Simulation summary

We ran HSE06 on Cu2ScAlS2Se2 (No. 5) and found that its a is 7.735 Å, its unit-cell parameter b is 11.25 Å, its c-axis lattice parameter is 5.464 Å, its crystal density is 4.068 g cm⁻³, its mean nearest-neighbour distance is 2.339 Å and its mean nearest-neighbour (NN) distance of scandium for a coordination number of 4 is 2.513 Å.
We ran r2SCAN on the hafnium niobium nickel silicide HfNbNiSi2 (No. 12) and found that its a is 9.493 Å, its unit-cell parameter b is 3.819 Å, its c-axis lattice parameter is 9.279 Å, its crystal density is 8.668 g cm⁻³, its mean nearest-neighbour distance is 2.413 Å and its conventional unit cell angle β is 118.4 degrees.
When Ge8S3Se4Te (Cm) is calculated with PBEsol, the a is 6.757 Å, the unit-cell parameter b is 3.890 Å and the c-axis lattice parameter is 26.12 Å.
When the strontium titanium cobalt oxide Sr4TiCoO8 (No. 65) is calculated with HSE06, the a is 5.387 Å, the unit-cell parameter b is 12.47 Å and the c-axis lattice parameter is 5.381 Å.
We ran PBEsol on a potassium atom occupying a molybdenum lattice site (KMo) in α-molybdenum diboride (No. 191) (1 in 8) and found that its a is 3.056 Å, its c-axis lattice parameter is 3.291 Å, its average bond length at the dopant site (12 nearest neighbors) is 2.455 Å and its ΔV_atom/V_atom is 2.909 %.
We ran r2SCAN on a niobium atom occupying a hafnium lattice site (NbHf) in hafnium ruthenium germanide Hf4Ru7Ge6 (No. 229) (1 in 8) and found that its a is 8.093 Å, its average bond length at the dopant site (12 nearest neighbors) is 2.858 Å and its ΔV_atom/V_atom is -0.439 %.
When an indium atom occupying a gallium lattice site (InGa) (next to 3 N and 1 P) in Ga3N2P (No. 146) (1 in 24) is calculated with HSE06, the a is 5.933 Å, the c-axis lattice parameter is 16.79 Å, the average bond length at the dopant site (4 nearest neighbors) is 2.287 Å and the ΔV_atom/V_atom is 1.069 %.
We ran r2SCAN on a zinc atom occupying a cadmium lattice site (ZnCd) in ordered Cd0.5Hg0.5S (No. 122) (1 in 8) and found that its a is 5.868 Å, its c-axis lattice parameter is 11.75 Å, its average bond length at the dopant site (4 nearest neighbors) is 2.360 Å and its ΔV_atom/V_atom is -1.657 %.
When As substituting for Bi in MgBi2O6 (P42/mnm) (25% As) is calculated with r2SCAN, the a is 4.737 Å, the c-axis lattice parameter is 9.510 Å, the average bond length at the dopant site (6 nearest neighbors) is 1.860 Å and the ΔV_atom/V_atom is -6.773 %.
When Ni substituting for Si in beta-ZrSi (Cmcm) (1 in 12) is calculated with r2SCAN, the a is 3.786 Å, the unit-cell parameter b is 9.950 Å, the c-axis lattice parameter is 3.744 Å, the average bond length at the dopant site (9 nearest neighbors) is 2.677 Å and the ΔV_atom/V_atom is 0.078 %.
We ran r2SCAN on intermetallic Hf2Ta3 (No. 12) and found that its a is 13.91 Å, its unit-cell parameter b is 4.782 Å, its c-axis lattice parameter is 2.952 Å, its crystal density is 15.26 g cm⁻³, its mean nearest-neighbour distance is 2.872 Å and its conventional unit cell angle β is 94.63 degrees.
When a tantalum atom occupying a tin lattice site (TaSn) in a sheet of SnTeS4 (1 in 12) is calculated with r2SCAN, the a is 3.741 Å, the unit-cell parameter b is 6.516 Å, the thickness excluding van der Waals radii is 3.068 Å, the average bond length at the dopant site (6 nearest neighbors) is 2.478 Å and the ΔA_atom/A_atom is 0.194 %.
We ran r²SCAN+D3(BJ) on Bi substituting for Sn (site 1 of 4) in Sn4S3SeTe4 (P3m1) (1 in 12) and found that its a is 3.915 Å, its c-axis lattice parameter is 25.52 Å, its average bond length at the dopant site (6 nearest neighbors) is 2.969 Å and its ΔV_atom/V_atom is 1.290 %.
We ran r²SCAN+D3(BJ) on La substituting for Zr (site 1 of 3) in HfZr3S7Se (P3m1) (1 in 9) and found that its a is 3.687 Å, its c-axis lattice parameter is 23.67 Å, its average bond length at the dopant site (6 nearest neighbors) is 2.905 Å and its ΔV_atom/V_atom is 1.406 %.
We ran HSE06 on a nitrogen atom occupying an oxygen lattice site (NO) in lithium cobalt oxide Li6CoO4 (No. 137) (1 in 16) and found that its a is 6.501 Å, its c-axis lattice parameter is 4.621 Å, its average bond length at the dopant site (7 nearest neighbors) is 2.002 Å and its ΔV_atom/V_atom is 0.282 %.
We ran PBEsol on In substituting for Pb (next to 6 Se) in Pb5S2Se3 (C2/m) (1 in 15) and found that its a is 7.349 Å, its unit-cell parameter b is 4.252 Å, its c-axis lattice parameter is 17.47 Å, its average bond length at the dopant site (6 nearest neighbors) is 2.915 Å and its ΔV_atom/V_atom is -1.020 %.
When ordered ZnSe0.5Te0.5 (No. 156) is calculated with r2SCAN, the a is 4.163 Å and the c-axis lattice parameter is 27.32 Å.
We ran r2SCAN on MgLaNS (No. 26) and found that its a is 3.809 Å, its unit-cell parameter b is 6.162 Å, its c-axis lattice parameter is 6.764 Å, its crystal density is 4.378 g cm⁻³, its mean nearest-neighbour distance is 2.248 Å and its mean nearest-neighbour (NN) distance of sulfur for a coordination number of 2 is 2.455 Å.
We ran r2SCAN on a phosphorus atom occupying a nitrogen lattice site (PN) (site 6 of 6) in scandium gallium aluminum nitride Sc3GaAl2N6 (No. 156) (1 in 18) and found that its a is 3.356 Å, its c-axis lattice parameter is 15.91 Å, its average bond length at the dopant site (4 nearest neighbors) is 2.379 Å and its ΔV_atom/V_atom is 3.317 %.
We ran r²SCAN+D3(BJ) on NbMoS3Se (P1) and found that its a is 3.293 Å, its unit-cell parameter b is 5.705 Å, its c-axis lattice parameter is 6.386 Å, its crystal density is 5.271 g cm⁻³, its mean nearest-neighbour distance is 2.438 Å and its mean nearest-neighbour (NN) distance of molybdenum for a coordination number of 6 is 2.456 Å.
When the zirconium platinum germanide Zr6PtGe2 (No. 157) is calculated with r2SCAN, the a is 7.628 Å and the c-axis lattice parameter is 3.644 Å.
When a titanium atom occupying a hafnium lattice site (TiHf) in MgZn2-type HfMn2 (1 in 12) is calculated with r2SCAN (remark: doubtful), the a is 5.106 Å, the c-axis lattice parameter is 8.282 Å, the average bond length at the dopant site (16 nearest neighbors) is 3.007 Å and the ΔV_atom/V_atom is 9.481 %.
When Ag6Mo2O7F3Cl (No. 156) is calculated with PBEsol, the a is 7.408 Å and the c-axis lattice parameter is 5.785 Å. In experiments on Ag6Mo2O7F3Cl (P3m1), a = 7.449, c = 5.919 Å (diffraction).
When a tungsten atom occupying a cobalt lattice site (WCo) in cobalt silicide Co3Si (No. 194) (1 in 18) is calculated with r2SCAN, the a is 4.946 Å, the c-axis lattice parameter is 3.950 Å, the average bond length at the dopant site (12 nearest neighbors) is 2.506 Å and the ΔV_atom/V_atom is 3.131 %.